DFT results

Task: estimate the HISS+SOC result for double perovskite MgLa2ZrO6.
Answer: calculated Eg (direct) 6.814 eV

Q: What does r2SCAN give for tetragonal Ti2Rh3(001) surface [I4/mmm, tetragonal] (22.4 Å film)?
A: The calculated bandgap energy is 0.00 eV.

Task: estimate the HSE12 result for the (101) surface of rutile SnO2 [P42/mnm] (10.7 Å film).
Answer: calculated Eg (direct) 2.745 eV
In the lab, bulk SnO2 (rutile, P42/mnm) shows a band gap of 3.6 eV (single crystal).

Task: estimate the HSE06 result for tetragonal HfCo4Ge6(001) surface [I-42m, tetragonal] (8.5 Å film).
Answer: calculated bandgap energy 0.00 eV

Task: estimate the r²SCAN+rVV10 result for Bi substituting for Se (site 1 of 4) in NbWSe2Te2 [Cm] (6.25% Bi).
Answer: electronic density of states near the Fermi level (within about 0.4 eV) 0.526 states/eV per atom

Q: What does PBEsol give for hexagonal EuPdP(11-20) surface [P6_3/mmc, hexagonal] (4.1 Å film)?
A: The workfunction is 3.70 eV.

Q: What does PBEsol give for a B substitutional on Sn (B_{Sn}) in stannite-type Cu2HgSnSe4 (1 in 4)?
A: The substitution energy is 1.19 eV.

Task: estimate the PBEsol result for a neutral Fe-site vacancy (V_{Fe}) (next to 2 Co, 6 Ni and 4 Pt) in orthorhombic Fe2Co2PtNi3 [Pmm2, orthorhombic] (32-atom cell).
Answer: electronic density of states near the Fermi level (within about 0.4 eV) 0.948 states/eV per atom, spin polarization near EF -40.25 %, net μ_spin per cell 41.41 μ_B and maximum local spin moment 2.910 μ_B

Task: estimate the r²SCAN-L result for orthorhombic Ni5Si2(110) surface [Cccm, orthorhombic] (10.0 Å film).
Answer: calculated bandgap energy 0.00 eV

Task: estimate the rVV10 result for monoclinic Ti2Sn3SSe9 [Cm, monoclinic].
Answer: electronic density of states near the Fermi level (within about 0.4 eV) 0.405 states/eV per atom

Q: What does PET-OMat-S (machine-learned potential) give for tetragonal ScSbSe [P4/nmm, tetragonal]?
A: The elastic constant C44 is 19.45 GPa, the νH is 0.239, the longitudinal sound speed in the polycrystalline material is 4.162 km/s, the transverse wave speed cT in a polycrystalline solid is 2.437 km/s and the θD from the mean sound velocity is 277.6 K.

Task: estimate the PBEsol result for tetragonal Ta4Ru3Al [P4/mmm, tetragonal].
Answer: frequency of the lowest Γ-point optical mode (negative values denote imaginary frequencies) 51.16 1/cm

Q: What does LDA give for a (010) thin film of CaAgGe2 (about 8 Å thick (on the ordered crystal's own axes))?
A: The electronic density of states near the Fermi level (within about 0.2 eV) is 0.450 states/eV per atom.

Q: What does r2SCAN give for tetragonal Ag4Cu3(101) surface [I4/mmm, tetragonal] (8.4 Å film)?
A: The electronic density of states near the Fermi level (within about 0.2 eV) is 0.292 states/eV per atom.

Q: What does HSE06 give for the (010) surface of Zr2RhAu6 [C2/m] (3.8 Å film)?
A: The workfunction is 4.68 eV.

Q: What does SevenNet-0 (machine-learned potential) give for forsterite (Mg2SiO4)?
A: The cell volume per atom is 10.7 A^3/atom.
Measurements on it find a volume of 10.34 Å³/atom (diffraction).